DFT results

According to DFT (PBEsol), 2H-calcium digermanide (+2% biaxial strain parallel to (0001)) has an a-axis lattice constant of 4.073 Å, a c-axis length of 9.899 Å, a volumetric mass density of 4.328 g/cc, an average nearest-neighbour interatomic distance of 2.712 Å, a shortest Ge–neighbor distance in the first coordination shell of 2.580 Å and a longest center-to-vertex distance in the Ge coordination polyhedron of 2.580 Å.
At the DFT-LDA level, an isolated sheet of SnGeSSe shows an a-axis lattice constant of 3.902 Å, a lattice parameter b of 4.255 Å, an average nearest-neighbour interatomic distance of 2.520 Å and a z_max − z_min of the atomic positions of 2.642 Å.
According to DFT (PBE), monoclinic GaAl4Sb5 (space group #8) has an a-axis lattice constant of 14.61 Å, a lattice parameter b of 4.410 Å, a c-axis length of 10.79 Å, a volumetric mass density of 4.322 g/cc, an average nearest-neighbour interatomic distance of 2.696 Å and a conventional unit cell angle β of 119.6 °.
According to DFT (PBE), monoclinic Zr6CN5 (space group #12) has an a-axis lattice constant of 10.32 Å, a lattice parameter b of 4.616 Å, a c-axis length of 6.529 Å, a volumetric mass density of 7.084 g/cc, an average nearest-neighbour interatomic distance of 2.294 Å and a conventional unit cell angle β of 108.4 °.
At the DFT (PBE) level, monoclinic Mg3Ho7Fe2 (space group #8) shows an a-axis lattice constant of 16.36 Å, a lattice parameter b of 9.544 Å, a c-axis length of 9.470 Å and a conventional unit cell angle β of 125.3 °.
According to PBE+D3(BJ), hexagonal SbNbAs2F2 (space group #187) has an a-axis lattice constant of 3.070 Å, a c-axis length of 12.94 Å, a volumetric mass density of 6.331 g/cc and an average nearest-neighbour interatomic distance of 2.582 Å.
Measurements on Cs2SnI6 (Fm-3m) find a = 11.653 Å (powder, diffraction). According to DFT (PBEsol), vacancy-ordered double perovskite cesium hexaiodostannate has an a-axis lattice constant of 11.56 Å, a volumetric mass density of 4.932 g/cc and an average nearest-neighbour interatomic distance of 3.142 Å.
At the PBE+D3(BJ) level, trigonal AlBN2 (space group #156) (P = 3 GPa) shows an a-axis lattice constant of 2.680 Å, a c-axis length of 19.82 Å, a volumetric mass density of 2.658 g/cc, an average nearest-neighbour interatomic distance of 1.682 Å, a shortest B–neighbor distance in the first coordination shell of 1.547 Å and a longest center-to-vertex distance in the B coordination polyhedron of 1.582 Å.
According to rev-vdW-DF2, rhombohedral Zn3CO (space group #155) has an a-axis lattice constant of 5.472 Å, a c-axis length of 16.26 Å, a volumetric mass density of 5.298 g/cc and an average nearest-neighbour interatomic distance of 1.952 Å.
According to DFT (PBE), tetragonal CrFeCuGa (space group #99) (P = 8 GPa) has an a-axis lattice constant of 2.877 Å, a c-axis length of 5.962 Å, a volumetric mass density of 8.111 g/cc, an average nearest-neighbour interatomic distance of 2.485 Å, a shortest Ga–neighbor distance in the first coordination shell of 2.468 Å and a longest center-to-vertex distance in the Ga coordination polyhedron of 2.877 Å.
Experimentally, LaCuOSe (P4/nmm) has a = 4.067, c = 8.797 Å (powder, X-ray diffraction). At the DFT (PBEsol) level, tetragonal lanthanum copper oxyselenide (space group #129) shows an a-axis lattice constant of 4.017 Å, a c-axis length of 8.643 Å, a volumetric mass density of 7.084 g/cc, an average nearest-neighbour interatomic distance of 2.420 Å, a shortest Se–neighbor distance in the first coordination shell of 2.483 Å and a longest center-to-vertex distance in the Se coordination polyhedron of 2.483 Å.
In the lab, Al (Fm-3m) shows a density of 2.6989 g/cm³ (293 K, 99.996% purity). According to r2SCAN meta-GGA, dhcp aluminum (space group #194) has an a-axis lattice constant of 2.826 Å, a c-axis length of 9.205 Å, a volumetric mass density of 2.815 g/cc, an average nearest-neighbour interatomic distance of 2.821 Å, a shortest Al–neighbor distance in the first coordination shell of 2.821 Å and a longest center-to-vertex distance in the Al coordination polyhedron of 2.826 Å.